DFT results

* Ga$_3$P$_2$As [P3m1, no. 156]: PET-MAD-S 1.6 (machine-learned potential) volume 21 Å³/atom
* WMo2ReS8 [P3m1]: LDA density of states within about 0.4 eV of the Fermi level 0.253 states/eV per atom, largest spin moment on one atom 0.004 μB
* β-CrPO$_4$, +3% (001) biaxial strain: r2SCAN (remark: not the ground state) mean electron mass 1.28 m_e
* TiHfCN [R3m, no. 160]: PBEsol density of states within about 0.2 eV of the Fermi level 0.295 states/eV per atom, mean Fermi velocity 6.627 10⁵ m/s
* Ni2AuSn [P4/mmm], +3.6% biaxial strain in the (001) plane: LDA density of states within about 0.2 eV of the Fermi level 0.462 states/eV per atom, mean Fermi velocity 4.507 10⁵ m/s, energy relative to the unstrained cell 10.42 meV/atom, mean in-plane stress, positive in tension 3.257 GPa
* NbAlO$_4$ [P2$_1$/c, no. 14]: SevenNet-l3i5 (machine-learned potential) energy of formation -2.5 eV/atom
* GaCu$_2$Sr [R$\bar{3}$m, no. 166]: PBEsol volume 20 Å³/atom; vs lab value: volume 20.96 Å³/atom (diffraction)
* Sc$_2$Ga$_5$InN$_8$ [P$\bar{4}$2m, no. 111], uniaxial strain ε = +2% along [001]: PBE0+D3(BJ) calculated band gap 3.9 eV